Computed values

crystal & symmetry & case & method & remark & calculated band gap [eV] & observed \\
\hline
1T-HfSe$_2$ & - & 2D form, 4-layer & LAK & - & 0.89 & bulk HfSe2 (P-3m1): band gap = 1.1 eV \\
BrOV & Pmmn & - & r²SCAN+rVV10 & - & 0.16 & - \\
GeSiSn$_2$ & R3m & (11$\bar{2}$0) surface, 4.3 Å film with H-terminated surfaces & HSEsol & - & 2.37 & - \\
Si$_2$Sn & I$\bar{4}$m2 & (100) surface, 8.3 Å film with H-terminated surfaces & RPBE & - & 0.86 & - \\
rock-salt RbCl & Fm-3m & (001) surface, 9.8 Å film & PBE0@PBE & - & 6.78 & bulk RbCl (Fm-3m): band gap = 8.29 eV \\
AlGaInP$_3$ & Cm & (010) surface, slab thickness = 6.0 Å & revPBE+D3(BJ) & - & 0.74 & - \\
Ag & - & slab cut parallel to the (111) plane, ≈12 Å thick, Ag → Cu substitution at the outermost Ag sites & r2SCAN & - & 0.00 & - \\
4H-SiC & P63mc & (10-10) surface, 8.0 Å film, hydrogen-capped & PBEsol & - & 2.64 & bulk SiC (4H, P63mc): band gap = 3.26 eV (indirect) \\
Ca$_2$GeSn & - & slab cut parallel to the (010) plane, slab thickness of about 9 Å, surface indexed in the ordered cell & HSE06 & - & 0.00 & - \\
cristobalite-like GeSe2 & I-42d & (110) surface, 10.2 Å film & PBEsol & - & 1.37 & bulk GeSe2 (amorphous): optical gap = 2.18 eV (298 K, Tauc gap) \\
Ga5AlP6 & Pm & - & PBE+D2 & - & 1.60 & - \\
Sb2Te3 & R-3m & sheet, 3 layers & LDA & - & 0.24 & bulk Sb2Te3 (rhombohedral, R-3m): band gap = 0.3 eV \\
Mo$_3$Se$_4$Te$_2$ & - & 2D form & PBE0@PBE & - & 2.44 & - \\
hexagonal BiNa$_3$ & P6$_3$/mmc & - & HSEsol & - & 0.22 & BiNa3 (6-layer polytype, P63/mmc): band gap = 0.07 eV (film, 4 layers, 4.5 K, scanning tunnelling spectroscopy) \\
Ba$_2$O$_8$TeW & I$\bar{4}$ & - & HSE06@PBE & - & 4.85 & - \\
Si$_4$TaW & C2/m & (100) surface, slab thickness = 16.0 Å & r2SCAN & - & 0.00 & - \\
In3Al2P2As3 & Cm & - & PBE0 & - & 2.02 & - \\
B2 AlNi & Pm$\bar{3}$m & - & LDA & - & 0.00 & band gap = 0 eV (CsCl structure, metallic, no gap) \\
AuS$_2$Y & P3m1 & (11$\bar{2}$0) surface, slab thickness = 11.0 Å & PBEsol0 & doubtful: the cells may differ in a second way, such as a distortion that only some of them made, so their differences needn't come from the stated change & 2.15 & - \\
Ge$_5$STe$_4$ & Cm & (010) surface, slab thickness = 4.2 Å & HSE06@PBE & - & 1.24 & - \\
FeRu & P4/mmm & (110) surface, slab thickness = 9.1 Å & RPBE & doubtful & 0.00 & - \\
Hf2SnSiO8 & Pmm2 & - & HSE06@PBE & - & 5.18 & - \\
4H-Ge & P6$_3$/mmc & (0001) surface, 13.3 Å film with H-terminated surfaces & PBE & doubtful: the gap is so narrow that the bands may be crossed or inverted & 0.13 & - \\
Al$_3$Cu$_2$ & C2/m & (010) surface, slab thickness = 4.4 Å & PBEsol & - & 0.00 & - \\
TiTaSi2 & P-6m2 & - & PBEsol & - & 0.00 & - \\
cubic BP & - & (110) surface, slab thickness = 6.4 Å & PBEsol & - & 0.53 & bulk BP (F-43m): band gap = 2.0 eV (298 K) \\
CN$_2$Ti$_3$ & P$\bar{3}$m1 & (10$\bar{1}$0) surface, slab thickness = 7.8 Å & LDA & - & 0.00 & - \\
In2SeS & P-3m1 & sheet, 3 layers & HSE06 & - & 1.75 & - \\
Ru & - & (11$\bar{2}$0) surface, slab thickness = 4.1 Å & PBE & - & 0.00 & bulk Ru (P63/mmc): band gap = 0 eV (a metal, no gap) \\
Nb3As3IBr2 & Cm & - & PBE & - & 0.00 & - \\
CaPbTe2 & R-3m & (11-20) surface, 9.0 Å film & PBE0@PBE & - & 2.65 & - \\
MoSi$_4$W & Cmmm & (100) surface, slab thickness = 6.7 Å & r2SCAN & - & 0.00 & - \\